Computed values

crystal; space group; case; method; remark; result; experimental value
TiZrBa2O6; P4/mmm; -; DFT (LDA); -; "lowest optical phonon frequency at Γ (imaginary shown as negative) -249.7 cm^-1; ε_∞ (isotropic average) 5.690; zero-frequency electronic refractive index (directional average) 2.385"; -
Bi4TeSe3; R-3m; +1% equibiaxial strain in (0001); PET-MAD-S 1.6 (machine-learned potential); -; "E_strained − E_unstrained 0.690 meV atom⁻¹; half-trace of the in-plane stress tensor (compression negative) 0.421 GPa"; -
Ga2AlInAsBi3; Cm; -; DFT-PBEsol; -; "ρ 6.637 g/cm³; average nearest-neighbor distance 2.630 Å; length of lattice vector a 14.76 Å; b-axis length 4.406 Å; c 7.679 Å; angle between the a and c axes of the conventional cell 99.89 deg"; -
ZnPbO2; P4mm; under uniaxial strain of +2.4% in the [110] direction, other dimensions fixed; HSE06@PBE; -; computed band-gap energy 2.91 eV; -
NiPtCo; I4mm; -; DFT-PBE; -; formation enthalpy -0.05 eV/atom; -
LuLa3O6; Cm; -; DFT-HSE06; -; computed minimum direct band gap 5.524 eV; -
Nb2ZrHfO8; Pm; lattice parameters set to HfZrTi2O8 values; DFT-PBEsol; -; "average nearest-neighbor distance 2.038 Å; ⟨d⟩ from the Nb site to its 5 NNs 2.047 Å"; -
Sn2SSe3; Pm; +0.8% uniaxial strain along [001]; PBE+D3(BJ); -; V/N 24.8 A^3/atom; -
Ba2ScTaO6; P4/mmm; -; SevenNet-l3i5 (machine-learned potential); -; "C44 82.81 GPa; Poisson's ratio (Voigt–Reuss–Hill average) 0.241; polycrystalline longitudinal sound velocity 6.137 km s⁻¹; polycrystalline transverse sound velocity 3.583 km s⁻¹; θ_D from elastic constants 485.6 K"; -
ZrHfSr2O6; C2/m; -; DFT-PBEsol; doubtful; directional harmonic mean hole mass ⟨1/m_h*⟩⁻¹ 2.232 m₀; -
zinc-blende InN; -; -; DFT-PBEsol; -; "polycrystalline transverse sound velocity 2.751 km s⁻¹; θ_D from elastic constants 368.1 K"; InN (P63mc): Debye temperature 660 K (calorimetric, fit over narrow temperature range, heat capacity Debye fit)
GeSSe; -; atomically thin sheet; PW91; doubtful; E_vac − E_CBM 5.57 eV; -
Ga2InN3; I-4m2; +1% [001] uniaxial strain; PET-OMat-S (machine-learned potential); -; V/N 13.1 A^3/atom; -
4H diamond (C); P6_3/mmc; -; PET-MAD-S 1.6 (machine-learned potential); without LO-TO splitting; highest phonon wavenumber at q = 0 (without LO–TO splitting) 1300 cm^-1; C (diamond, Fd-3m): highest zone-centre phonon 1333 cm⁻¹ (single crystal, confocal micro-Raman)
SbCoS3; P4mm; -; DFT (LDA); -; density of states within about 0.2 eV of the Fermi energy 0.754 states/eV per atom; -
Zn2NiPd; Pmmm; shear strain of +2.4% between the [100] and [001] directions; DFT-PBE; without LO-TO splitting; highest phonon wavenumber at q = 0 (without LO–TO splitting) 221 cm^-1; -